Computed values

In experiments on SmPO4 (P21/c), the volume is 11.85 Å³/atom (diffraction).
Q: What does revPBE give for SmPO4 (P21/c)?
A: The volume is 13 Å³ per atom.

Measurements on CsHoZnTe3 (Cmcm) find a volume of 35.31 Å³/atom (153 K, diffraction).
Q: What does LDA give for CsHoZnTe3 (Cmcm, orthorhombic)?
A: The volume is 33 Å³ per atom.

In experiments on Zr3Au (Pm-3n), the volume is 20.64 Å³/atom (diffraction).
Task: estimate the optB86b-vdW result for A15 Zr3Au (Pm-3n).
Answer: volume 21 Å³ per atom

Experiment gives In (I4/mmm) a volume of 26.14 Å³/atom (diffraction).
Task: estimate the optB88-vdW result for In (I4/mmm, tetragonal).
Answer: volume 28 Å³ per atom